Simulation summary

Calculations on ε-InSe with LDA yield an average volume per atom of 27.7 Å3/atom.

Calculations on BeCdPH (P3m1, trigonal) with PET-OMAD-S (machine-learned potential) yield a Voigt–Reuss–Hill shear modulus of 23.20 GPa, an isotropic Young's modulus in the Voigt–Reuss–Hill (VRH) scheme of 61.59 GPa, an elastic constant C$_{11}$ of 143.7 GPa, an elastic constant C$_{12}$ of 67.32 GPa, an elastic constant C$_{13}$ of 39.12 GPa and an elastic constant C$_{33}$ of 50.64 GPa.

Calculations on InBiS2 (R3m) with LDA yield an average volume per atom of 24.9 Å3/atom.

With r²SCAN, we obtain for Mo$_2$HfC$_3$ (P$\bar{3}$m1, trigonal) a DOS within ~0.2 eV of E$_F$ of 0.508 states/eV per atom, a direction-averaged Drude plasma frequency of 4.779 eV, a Drude plasma frequency for light polarized in the basal plane of 5.031 eV, a bare c-axis plasma frequency ω$_p$,c of 4.231 eV, a ρ × λ (directional average) of 9.682 10⁻¹⁶ Ω m² and a resistivity–mean free path product in the basal plane of 8.937 10⁻¹⁶ Ω m².

In the lab, BeO (P63mc) at ambient pressure shows a volume of 6.90 Å³/atom (diffraction). With PET-OMat-S (machine-learned potential), we obtain for BeO (Pm$\bar{3}$n, cubic) (pressurized to 10 GPa) an average volume per atom of 8.1 Å3/atom.

Calculations on TeS2 (C2) (+2.25% shear strain between [001] and [010]) with rVV10 (remark: doubtful: it relaxed to a cell whose proportions differ from the given one's by over 8%; without LO-TO splitting) yield a maximum zone-center phonon frequency (no LO-TO splitting) of 359 cm^-1.

With PBEsol, we obtain for InPt$_6$Ge (P4/mmm, tetragonal) (remark: without LO-TO splitting) a maximum zone-center phonon frequency (no LO-TO splitting) of 190 cm^-1.

Calculations on Mg$_3$Cd$_2$S$_3$Se$_2$ (R3m, rhombohedral) with LDA yield an elastic constant C$_{13}$ of 43.66 GPa, an elastic constant C$_{33}$ of 88.27 GPa, an elastic constant C$_{44}$ of 12.73 GPa, a Poisson's ratio (Voigt–Reuss–Hill average) of 0.380, a longitudinal acoustic velocity (polycrystalline average) of 4.600 km/s and a polycrystalline transverse sound velocity of 2.023 km/s.